{"compound": "AlDyO₃", "space_group": "Pnma", "method": "DFT-HSE06", "remark": "4f levels left out", "calculated minimum direct energy gap [eV]": 7.46}
{"compound": "Bi₃SbSe₆", "space_group": "P2₁/m", "method": "DFT-HSE06", "calculated minimum direct energy gap [eV]": 1.23, "calculated E_g^SOC [eV]": 0.88}
{"compound": "AuInI4", "space_group": "C2/c", "method": "DFT-HSE06", "calculated minimum direct energy gap [eV]": 2.83, "calculated E_g^SOC [eV]": 2.61}
{"compound": "SnHgAg₂Se₂S₂", "space_group": "C2", "method": "DFT-HSE06", "calculated minimum direct energy gap [eV]": 0.72, "calculated E_g^SOC [eV]": 0.69}
{"compound": "Si₆O₁₁(C₄H₁₀N₂)(OH)₂", "space_group": "C2/c", "method": "DFT-HSE06", "calculated minimum direct energy gap [eV]": 5.40, "calculated density [g/cm³]": 1.76, "decomposition energy ΔE_d (compound minus competing phases) [meV/atom]": 48}
{"compound": "Ga₂Zn₂O₅", "space_group": "Pbca", "method": "DFT-HSE06", "calculated minimum direct energy gap [eV]": 2.97}
{"compound": "Sn₂CaO₃", "space_group": "Pnma", "method": "DFT-HSE06", "calculated minimum direct energy gap [eV]": 2.18, "calculated E_g^SOC [eV]": 2.10}
{"compound": "scheelite-type ZrSiO₄", "method": "DFT-HSE06", "calculated minimum direct energy gap [eV]": 6.08, "calculated E_g^SOC [eV]": 5.97, "expt.": "ZrSiO4 (I41/amd): band gap = 7.1 eV (estimate from synchrotron-excited luminescence spectra)"}
{"compound": "LiYS₂O₈", "space_group": "I-4", "method": "DFT-HSE06", "calculated minimum direct energy gap [eV]": 7.25}
{"compound": "MnCd₂MgTe₄", "space_group": "Pmm2", "method": "DFT-r2SCAN", "calculated minimum direct energy gap [eV]": 1.91}
{"compound": "SrCaO₄", "space_group": "C2/m", "method": "DFT-HSE06", "calculated minimum direct energy gap [eV]": 4.69}
{"compound": "AuLaSrS₃", "space_group": "Cmcm", "method": "DFT-HSE06", "calculated minimum direct energy gap [eV]": 2.54}
{"compound": "double perovskite TiZnLa₂O₆", "method": "DFT-HSE06", "calculated minimum direct energy gap [eV]": 4.69, "expt.": "band gap = 3.9 eV (powder, diffuse reflectance)"}
{"compound": "InHgPSe", "space_group": "Pmn2₁", "method": "DFT-HSE06", "calculated minimum direct energy gap [eV]": 0.72}
{"compound": "AgCuGa2O4", "space_group": "P-6m2", "method": "DFT-HSE06", "calculated minimum direct energy gap [eV]": 3.01, "calculated E_g^SOC [eV]": 1.63}
{"compound": "AlScMgO₄", "space_group": "R3m", "method": "DFT-HSE06", "calculated minimum direct energy gap [eV]": 6.13, "calculated density [g/cm³]": 3.54, "decomposition energy ΔE_d (compound minus competing phases) [meV/atom]": 53}
{"compound": "PdGdKO₃", "space_group": "C2/m", "method": "DFT-HSE06", "calculated minimum direct energy gap [eV]": 2.70, "calculated E_g^SOC [eV]": 2.40}
{"compound": "NaErP2S6", "space_group": "P-31c", "method": "DFT-HSE06", "remark": "4f levels left out", "calculated minimum direct energy gap [eV]": 3.67, "calculated E_g^SOC [eV]": 3.60}
{"compound": "β-Mg₂P₂O₇", "space_group": "C2/m", "method": "DFT-HSE06", "calculated minimum direct energy gap [eV]": 7.80}
{"compound": "celsian (Al₂BaSi₂O₈)", "method": "DFT-HSE06", "calculated minimum direct energy gap [eV]": 6.67, "calculated E_g^SOC [eV]": 6.65}
{"compound": "HfCdRbF₇", "space_group": "Cmcm", "method": "DFT-HSE06", "calculated minimum direct energy gap [eV]": 7.44}
{"compound": "Ga₂ZnSiAs₄", "space_group": "I-42m", "method": "DFT-HSE06", "calculated minimum direct energy gap [eV]": 1.62, "calculated E_g^SOC [eV]": 1.53, "calculated density [g/cm³]": 4.96, "decomposition energy ΔE_d (compound minus competing phases) [meV/atom]": 1}
{"compound": "WCa₃O₆", "space_group": "P2₁/c", "method": "DFT-HSE06", "calculated minimum direct energy gap [eV]": 4.90}
{"compound": "RbCaAs", "space_group": "P4/nmm", "method": "DFT-HSE06", "calculated minimum direct energy gap [eV]": 2.22, "calculated E_g^SOC [eV]": 2.01}